| Formula | Symmetry | System | Method | Remark | Result | experiment |
|---|---|---|---|---|---|---|
| rhombohedral Mg$_2$Sc$_2$Pt$_3$ | R-3m, no. 166 | +1.5% (0001) biaxial strain | r²SCAN | - | strain perpendicular to the (0001) plane -1.351 % | - |
| rhombohedral Sc$_4$RhPt$_2$Pd | R-3m, no. 166 | - | r²SCAN | - | average DOS within approximately ±0.2 eV of the Fermi level 0.535 states/eV per atom | - |
| orthorhombic SnGe$_3$Se$_3$Te | Amm2, no. 38 | - | TASK | - | median optical transition energy 2.200 eV | - |
| rhombohedral B$_3$N$_2$As | R32, no. 155 | - | GFN1-xTB (tight binding) | doubtful: it relaxed to a cell whose proportions differ from the given one's by over 8%; without LO-TO splitting | highest-frequency Γ mode without LO–TO splitting 1164 cm⁻¹ | - |
| monoclinic C$_5$H$_4$N$_2$Se$_2$ | P2$_1$/m, no. 11 | at 1 gigapascals | HSE06+D3(BJ) | - | cell volume per atom 11.1 Å³ per atom | - |
| Ba6ZnAu | I4/mmm | - | GGA-PBEsol | - | average DOS within approximately ±0.2 eV of the Fermi level 1.171 states/eV per atom | - |
| wurtzite BeO | P63mc | - | GGA-PBEsol | - | cell volume per atom 6.9 Å³ per atom | volume = 6.90 Å³/atom (diffraction) |
| Ni4AuIn | C2/m | - | r²SCAN | - | density 11.55 g/cm^3; mean nearest-neighbor separation 2.553 Å; unit-cell parameter a 8.587 Å; lattice constant b 3.517 Å; unit-cell parameter c 5.488 Å; interaxial angle β in the conventional cell 108.5 degrees | - |
| Sr2MgCd3 | Cm | - | LDA | - | cell volume per atom 26.8 Å³ per atom | - |
| tetragonal W$_3$S$_2$ | I4/mmm, no. 139 | lattice parameters set to Nb$_3$S$_2$ values | r²SCAN+rVV10 | - | mean nearest-neighbor separation 2.539 Å; mean first-shell distance at the W site 2.666 Å | - |
| trigonal TiCuAgF$_8$ | P3m1, no. 156 | at 4 gigapascals | GGA-PBEsol | doubtful | average DOS within approximately ±0.4 eV of the Fermi level 0.562 states/eV per atom; largest local magnetic moment (spin contribution) 0.282 μ_B | - |
| GeTiO3 | P4mm | at 8 GPa | HSE06 | - | computed energy band gap 2.62 eV | - |
| CoCu4Al2 | R-3m | - | HSE06 | - | computed energy band gap 0.00 eV | - |
| tetragonal Nb$_2$MnCu$_9$ | P4/mmm, no. 123 | - | HSE06 | not the ground state; doubtful: it includes the strain energy of another functional's geometry | heat of formation 0.28 eV atom⁻¹ | - |
| pyrite-type platinum diphosphide | - | - | r²SCAN | - | Poisson's ratio (Hill) 0.218; polycrystalline longitudinal elastic wave velocity v$_l$ 6.376 km s⁻¹; polycrystalline transverse sound velocity 3.827 km s⁻¹; Debye temperature from elastic wave velocities 504.3 K | - |
| orthorhombic ZrCoNiZn | F222, no. 22 | +1.5% (110) biaxial strain | PBEsol+DMFT | - | maximum dynamically screened moment of a d shell in the paramagnetic state 0.275 μ_B; maximum short-time (τ = 0) d-shell moment 1.429 μ_B; mass enhancement m*/m 1.373 | - |
| trigonal Pt$_4$Cu$_5$Al$_3$ | P3m1, no. 156 | - | r²SCAN | - | density 12.11 g/cm^3; mean nearest-neighbor separation 2.511 Å; unit-cell parameter a 4.217 Å; unit-cell parameter c 10.50 Å; mean first-shell distance at the Pt site 2.754 Å | - |
| cadmium difluoride (CdF$_2$) | - | two-dimensional structure | r²SCAN | - | ionization potential (IP) 9.14 eV | - |
| orthorhombic BaSrPbF$_6$ | Imm2, no. 44 | - | HSE06 | - | cell volume per atom 17.9 Å³ per atom | - |
| tetragonal SrMgZnSi$_2$ | I-4, no. 82 | - | SCAN+rVV10 | - | average DOS within approximately ±0.4 eV of the Fermi level 0.220 states/eV per atom | - |
| SiO2 | P6222 | +2.4% uniaxial strain along [0001], other dimensions held | GW (G0W0 from PBE) | - | computed lowest direct bandgap 8.786 eV | unstrained SiO2 (P42/mnm): optical gap = 8.75 eV (single crystal, 290 K, optical absorption threshold) |
| tetragonal Rh$_3$Ni$_3$Ag$_2$Al$_8$ | P4/mmm, no. 123 | - | PET-OMat-S (machine-learned potential) | without LO-TO splitting | highest-frequency Γ mode without LO–TO splitting 332 cm⁻¹ | - |
| monoclinic Pt$_3$AgCu$_4$ | P2/m, no. 10 | - | PET-OMat-S (machine-learned potential) | - | cell volume per atom 14.1 Å³ per atom | - |
| tetragonal ErZrBi | P4/nmm, no. 129 | - | MS-B86bl | - | computed energy band gap 0.00 eV | - |